Computed values

monoclinic TaCl4 [#12] by r²SCAN+rVV10 -> electron band mass 2.50 m0
orthorhombic PbLuCuS3 [#63] by r2SCAN -> density of states effective mass for electrons 1.5 m0, effective density of states in the conduction band at 300 K 4.6e+19 cm⁻³, energy offset of the second conduction band from the first 0.34 eV, hole effective mass mp* 1.6 m0, valence-band density-of-states effective mass 3.3 m0, effective valence band density of states (300 K) 1.5e+20 cm⁻³
C26H36Br2N4O6 [P-1] by r²SCAN+rVV10 -> conduction-band effective mass along a 1.6 m0, conduction-band effective mass at 19° from the normal to the (001) plane 11 m0, electron effective mass at 20° from the b axis 15 m0
CsAgCu2Se2 [C2/m] by r²SCAN+rVV10 -> minimum copper–selenium bond distance d_min 2.27 Å, minimum silver–selenium bond distance d_min 2.53 Å, minimum cesium–selenium bond distance d_min 3.58 Å
hexagonal Y6RuSb2 [#189] by r²SCAN+rVV10 -> magnetization M 0.11 μB per atom
tetragonal ScMnCuSi2 [#119] by r²SCAN with spin–orbit coupling -> magnetocrystalline anisotropy constant -0.38 MJ/m³, MCA energy -0.18 meV per magnetic atom, magnetization due to electron spin 0.52 T
orthorhombic MgNiRhO4 [#74] by HSE06 -> magnitude of the largest Ni magnetic moment within atomic spheres 1.63 μ_B, magnitude of the largest Rh magnetic moment within atomic spheres 0.53 μ_B
monoclinic LaZn11Ga [#12] by r2SCAN -> reflectivity (450 nm) 73 %, reflectivity (550 nm) 75 %, reflectivity (633 nm) 73 %, reflectivity (650 nm) 73 %
triclinic Ca4GeN4 [#2] by r2SCAN -> ΔEf -0.98 eV per atom
tetragonal Zn2GaSiAs4 [#121] by r2SCAN -> B0 72 GPa
monoclinic P4N4F8 [#14] by r²SCAN+rVV10 -> density of states effective mass for electrons 0.60 m0, effective density of states in the conduction band at 300 K 1.2e+19 cm⁻³, energy offset of the second conduction band from the first 0.59 eV, hole effective mass mp* 5.4 m0, valence-band density-of-states effective mass 11 m0, effective valence band density of states (300 K) 8.9e+20 cm⁻³
LiHgI3 [Cmc21] by r²SCAN+rVV10 -> minimum mercury–iodine bond distance d_min 2.72 Å, minimum lithium–iodine bond distance d_min 2.92 Å
cubic Gd6Zn23 [#225], 155Gd Mössbauer resonance by r2SCAN -> Gd Mössbauer isomer shift with respect to a source in SmPd3 0.41 mm/s, e²qQ for Gd 7.11 mm/s, electric field gradient Vzz at Gd 16.1 ×10²¹ V/m², ηQ(Gd) 0.03
hexagonal AgF [#193] by r²SCAN shifted to the HSE06 gap -> refractive index in the long-wavelength limit 2.10, high-frequency relative permittivity 4.42, refractive index at 589 nm 2.52, zero-frequency electronic birefringence Δn(0) 0.159, optical birefringence at 589 nm 0.562, optical absorption edge at 1 μm⁻¹ (direct transitions only) 2.10 eV [experiment: AgF (Fm-3m): refractive index 1.8 (at 589 nm), electronic permittivity 2.99]
monoclinic NaTiO2 [#12] by r²SCAN+U -> ΔEf -2.73 eV per atom
Gd2Mo3O12 [Pba2] by r2SCAN -> ΔEf -2.69 eV per atom